DFT results

| Compound | Space group | System | Method | Calculated band-gap energy [eV] | experiment |
|---|---|---|---|---|---|
| monoclinic ordered InTe₀.₅Se₀.₂₅S₀.₂₅ | Pm | - | DFT-LDA | 0.16 | - |
| trigonal S1 Se1 W1 | P3̄m1 | two-dimensional crystal, number of layers: 2 | HSE06@PBE | 1.58 | S1 Se1 W1 (P3m1): optical gap = 1.9 eV (film, 1 layer, 0 K, photoluminescence) |